{"compound": "Sr4Se3S", "space_group": "R-3m, no. 166", "system": "N at the Se position, Wyckoff site 6c, atomic coordinates 0, 0, 0.25", "method": "r²SCAN+rVV10 with HSE06 band edges", "(+/0) thermodynamic transition level above the valence band edge [eV]": 0.49, "donor ionization energy (+/0) [eV]": 2.60, "acceptor ionization energy (0/-) [eV]": 1.40, "(0/-) thermodynamic transition level below the conduction band edge [eV]": 1.69}
{"compound": "Cd3SeS2", "space_group": "Fdd2, no. 43", "system": "(100) surface plane, terminated by Cd3SeS2 over Cd3SeS2", "method": "r²SCAN+rVV10", "outward relaxation of surface Se atoms relative to the slab center [Å]": 0.26, "outward relaxation of surface S atoms relative to the slab center [Å]": 0.13}
{"compound": "glaserite-type Mo2NaCs3O8", "system": "(0001) surface plane, terminated by half a layer of Na over Cs", "method": "r²SCAN", "outward relaxation of surface Na atoms relative to the slab center [Å]": -0.67}
{"compound": "calcite-type ScBO3", "space_group": "R-3c", "system": "Si on B's site", "method": "DD-RSH-CAM", "(+/0) thermodynamic transition level above the valence band edge [eV]": 6.13, "donor ionization energy (+/0) [eV]": 2.25, "acceptor ionization energy (0/-) [eV]": 6.34, "(0/-) thermodynamic transition level below the conduction band edge [eV]": 2.05}
{"compound": "Mo3FeS4", "space_group": "P-1, no. 2", "system": "(010) surface plane, terminated by FeS over S", "method": "r²SCAN", "mean of the two principal surface stresses (tension positive) [N/m]": -0.1}
{"compound": "ScVO4 (scandium vanadate)", "space_group": "Cmcm, no. 63", "system": "Zr at the Sc position, at the allowed chemical potentials that minimize its formation energy", "method": "r²SCAN with HSE06 band edges", "remark": "further charges may be stable", "ΔH_f (E_F = E_VBM + E_g/2) [eV]": -0.46}
{"compound": "CdMg2O3", "space_group": "P-3m1, no. 164", "system": "self-trapped hole polaron", "method": "r²SCAN", "polaron binding energy [eV]": 0.39, "level position above the VBM [eV]": 1.25, "energy cost of the lattice distortion [eV]": 0.86, "hopping barrier [eV]": 0.16}
{"compound": "CdPdF6", "space_group": "R-3", "system": "Y on Cd's site", "method": "r²SCAN with HSE06 band edges", "remark": "further charges may be stable", "(+/0) thermodynamic transition level above the valence band edge [eV]": 2.33, "donor ionization energy (+/0) [eV]": 1.75}
{"compound": "BaCu6Ge2S8", "space_group": "Pbcm", "system": "interstitial H, in the growth that favours it most", "method": "r²SCAN with HSE06 band edges", "ΔE_f(q = +1) with the Fermi energy at the VBM [eV]": 0.78, "ΔE_f(q = 0) with the Fermi energy at the VBM [eV]": 2.49, "ΔE_f(q = -1) with the Fermi energy at the VBM [eV]": 3.20}
{"compound": "Pd0.25Ir0.75F4", "space_group": "Fdd2", "system": "random alloy", "method": "r²SCAN", "mean absolute spin magnetic moment within Ir atomic spheres [Bohr magnetons]": 0.49, "mean absolute spin magnetic moment within Pd atomic spheres [Bohr magnetons]": 0.20, "mean absolute spin magnetic moment within F atomic spheres [Bohr magnetons]": 0.06}
{"compound": "In2ZnCu2S5", "space_group": "Cm, no. 8", "system": "vacancy on the Cu sublattice, Wyckoff position 2a (0.2, 0, 0.2)", "method": "r²SCAN with HSE06 band edges", "acceptor ionization energy (0/-) [eV]": 0.09, "(0/-) thermodynamic transition level below the conduction band edge [eV]": 1.07}
{"compound": "AlIn3Sb4", "space_group": "I-42m, no. 121", "system": "vacancy on the Al sublattice, at the allowed chemical potentials that minimize its formation energy", "method": "r²SCAN+rVV10 with HSE06 band edges", "ΔH_f (E_F = E_VBM + E_g/2) [eV]": 1.98}
{"compound": "HfSiO4 (hafnium silicate)", "space_group": "I41/amd, no. 141", "system": "H–F complex (H_i–F_O)", "method": "PBE0", "remark": "the host may rearrange around F_O–H_i(-2)", "(0/2-) thermodynamic transition level above the valence band edge [eV]": 6.73}
{"compound": "Co3ZrB2", "space_group": "R-3m, no. 166", "system": "(01-12) surface plane, terminated by half a layer of Co over Zr", "method": "r²SCAN", "work function φ [eV]": 4.13}
{"compound": "CaFe2Ti2P6O24", "space_group": "R3, no. 146", "method": "r²SCAN", "formation energy from the elements [eV/atom]": -2.47}
{"compound": "wurtzite AlSb", "space_group": "P63mc", "system": "O on Sb's site", "method": "r²SCAN+rVV10 with HSE06 band edges", "remark": "further charges may be stable", "(+/-) thermodynamic transition level above the valence band edge [eV]": 0.58, "(+/-) thermodynamic transition level below the conduction band edge [eV]": 1.06, "(-/2-) thermodynamic transition level above the valence band edge [eV]": 1.62, "(-/2-) thermodynamic transition level below the conduction band edge [eV]": 0.02}
{"compound": "ReO3-type scandium fluoride", "system": "Mg at the Sc position", "method": "r²SCAN with HSE06 band edges", "remark": "further charges may be stable", "acceptor ionization energy (0/-) [eV]": 2.74, "(0/-) thermodynamic transition level below the conduction band edge [eV]": 6.06}
{"compound": "Mo2N", "space_group": "Pbcn", "method": "r²SCAN", "volume per atom [Å³ per atom]": 12.2, "measured": "Mo2N (I41/amd): volume = 11.76 Å³/atom (diffraction)"}
{"compound": "SbO5As", "space_group": "P212121, no. 19", "system": "native O interstitial", "method": "r²SCAN with HSE06 band edges", "remark": "further charges may be stable", "(2+/0) thermodynamic transition level above the valence band edge [eV]": 1.88, "(2+/0) thermodynamic transition level below the conduction band edge [eV]": 2.09, "(0/2-) thermodynamic transition level above the valence band edge [eV]": 3.34, "(0/2-) thermodynamic transition level below the conduction band edge [eV]": 0.63}
{"compound": "Ba5Nb1.5Ta2.5O15", "space_group": "P-3m1", "system": "random alloy", "method": "r²SCAN", "energy of mixing [meV per atom]": -0.3, "regular-solution coefficient of the mixing energy [eV per shared site]": -0.008, "density ρ [g/cc]": 7.30, "deviation from Vegard's law, (V − V_Vegard)/V_Vegard [%]": 0.0}
{"compound": "Ga3AlN4", "space_group": "P-43m", "system": "Si on Ga's site", "method": "DD-RSH-CAM", "(+/0) thermodynamic transition level above the valence band edge [eV]": 4.10, "donor ionization energy (+/0) [eV]": 0.04}
{"compound": "AgNa3O2", "space_group": "Ibam, no. 72", "system": "N at the O position", "method": "r²SCAN with HSE06 band edges", "number of unpaired spins in charge state 0": 1, "number of unpaired spins in charge state -1": 0.00}
{"compound": "FeSbO4 (iron antimonate)", "space_group": "Cmmm, no. 65", "system": "(131) surface plane, terminated by O over O and FeSb, from the bulk band edges", "method": "HSE", "IP [eV]": 7.77}
{"compound": "diamond-cubic Ge", "space_group": "Fd-3m", "system": "C on Ge's site next to In on Ge's site", "method": "r²SCAN", "complex binding energy for C_Ge^{×} + In_Ge′ -> (C_Ge–In_Ge)′ (energy cost of separating the pair) [eV]": 0.61}